Formula	Space group	System	Method	Remark	Result	experimental value
Mn3TiNb2P6	P-31m	-	DFT-PBE	-	volume 14.4 Å³/atom	-
FeSe	P4/nmm	-	rev-vdW-DF2	doubtful	DOS within ~0.2 eV of EF 0.752 states/eV per atom; mean Fermi velocity ⟨vF⟩ 2.485 10⁵ m/s	-
TlInS2-II	-	(11-20) surface plane, d_slab = 7.7 Å	DFT-PBE	-	ionisation energy 5.48 eV	-
HfO2	P42/nmc	(100) surface plane, d_slab = 3.6 Å	vdW-DF-cx	-	ionisation energy 6.09 eV	-
Ga3Al4As7	Cm	substitutional Sn on the Ga site (site 2 of 3), 1/9 substitution	DFT-PBE	doubtful	substitution energy E_sub 1.22 eV	-
Ta2VC3	I4/mmm	-	DFT (LDA)	-	theoretical electronic band gap 0.00 eV	-
Sc	-	(111) film, about 8 Å thick	DFT-PBEsol	-	DOS within ~0.2 eV of EF 2.416 states/eV per atom	-
Y2O3	R-3c	-	PET-OMat-S (machine-learned potential)	-	volume 14.8 Å³/atom	Y2O3 (Ia-3): volume = 14.81 Å³/atom (diffraction)
Sn4Ge5Si5	P1	neutral Sn-on-Ge antisite (site 3 of 5), calculated in a cell of 28 atoms	DFT-PBEsol	-	mean outward displacement of first-shell atoms from the defect site 0.121 Å; largest displacement of a host atom 0.157 Å	-
TiCoNiSi6	P3m1	neutral Ti vacancy, calculated in a cell of 36 atoms	DFT-PBEsol	-	mean outward displacement of first-shell atoms from the defect site -0.058 Å; largest displacement of a host atom 0.085 Å	-
N-melilite (Y2Si3N4O3)	-	(100) surface plane, d_slab = 3.8 Å	DFT-PBE	-	theoretical minimum vertical band gap 2.622 eV	-
α-Fe	-	-	EAM (force field)	-	polycrystalline longitudinal sound velocity 5.995 km/s; isotropic aggregate VS 3.204 km/s; Debye temperature ΘD from the average sound velocity 470.1 K	longitudinal speed of sound = 5950 m/s (293 K), transverse speed of sound = 3.23 km/s (293 K, isotropic solid), Debye temperature = 470 K (α)
CuAu-ordered GaP0.5As0.5	-	neutral P vacancy, pure-element reservoirs, 32-atom supercell	AM05	doubtful: it includes the strain energy of another functional's geometry	E_f 3.49 eV	-
YIn3	-	(111) film, about 11 Å thick, with Pb for the outermost In	DFT-PBEsol	doubtful	DOS within ~0.2 eV of EF 0.473 states/eV per atom	-
ZrSi2-type HfSi2	-	(001) surface plane, d_slab = 5.5 Å	DFT-PBE	-	workfunction 4.32 eV	HfSi2 (Cmcm): work function = 4.51 eV (298 K)
Si5GeN8	Pm	-	MACE-MPA-0 (machine-learned potential)	-	mixing energy relative to Si3N4 and Ge3N4 in the P63/m structure 8.581 meV atom⁻¹	-
Li3Bi	P63/mmc	(0001) surface, 17.0 Å film	PBE+D3(BJ)	doubtful: it includes the strain energy of another functional's geometry	surface formation energy 0.59 J m-2	-
Sc2Ni2Sn	P4/mbm	(100) surface plane, d_slab = 3.5 Å	DFT (LDA)	-	mean nearest-neighbour (NN) spacing 2.443 Å; film thickness (nucleus to nucleus) 2.174 Å; shortest interatomic distance d_min 2.412 Å	-
FeNiHfTiO6	R3	-	CHGNet 0.3.0 (machine-learned potential)	-	Debye temperature ΘD from the average sound velocity 376.5 K	-
In2CS	R3m	-	DFT-PBE	-	formation energy from the elements 0.23 eV per atom	-
Pb3SeTe2	P-3m1	(10-10) surface plane, d_slab = 7.8 Å	DFT-PBEsol	-	mean nearest-neighbour (NN) spacing 2.960 Å; film thickness (nucleus to nucleus) 6.955 Å; shortest interatomic distance d_min 2.824 Å	-
MoSi2	-	(100)-oriented film, ca. 8 Å thick, outermost molybdenum exchanged for niobium	DFT-PBEsol	-	workfunction 4.70 eV	-
ThGe2	I41/amd	-	DFT-PBEsol	-	DOS within ~0.2 eV of EF 0.578 states/eV per atom	-
Ga3P2As	P3m1	(11-20) surface plane, d_slab = 3.9 Å	HSE06@PBE	-	theoretical electronic band gap 2.52 eV	-
TaAl	P-6m2	(11-20) surface, 8.8 Å film	PET-OMat-S (machine-learned potential)	-	surface formation energy 1.87 J m-2	-
KIn4	I4/mmm	substitutional Hf on the K site, 1/5 substitution	DFT-PBE	-	substitution energy E_sub 2.19 eV	-
ordered ZrS1.5Te0.5	P3m1	substitutional P on the S site (site 1 of 3), with 16.7% phosphorus and +3% equibiaxial strain parallel to (0001) in the ordered crystal's frame	DFT (LDA)	-	DOS within ~0.4 eV of EF 0.533 states/eV per atom	-
Pt2CuAl	P4/mmm	neutral Cu vacancy, pure-element reservoirs, 32-atom supercell	PET-OMAD-S (machine-learned potential)	-	E_f 1.22 eV	-
WMo2C3	Cm	(010) surface plane, d_slab = 7.2 Å	DFT-r2SCAN	-	workfunction 4.40 eV	-
Sb2Se3	Pnma	substitutional Ti on the Sb site (6-fold site), 6.25% Ti substitution	PBE+D3(BJ)	-	theoretical width of the largest electronic gap close to EF 0.576 eV; theoretical HOMO-LUMO gap 0.000 eV	undoped Sb2Se3 (orthorhombic, Pnma): band gap = 1.2 eV (0 K, approximate)
MgSnGe2O4	-	2D sheet	DFT-PBEsol	doubtful	conduction band minimum below the vacuum level 2.92 eV	-
NiO	R-3m	neutral O vacancy, calculated in a cell of 28 atoms	vdW-DF-cx	-	theoretical width of the largest electronic gap close to EF 0.369 eV; theoretical HOMO-LUMO gap 0.369 eV	undoped NiO (R-3m): band gap = 4.0 eV (powder, O K-edge x-ray emission and absorption)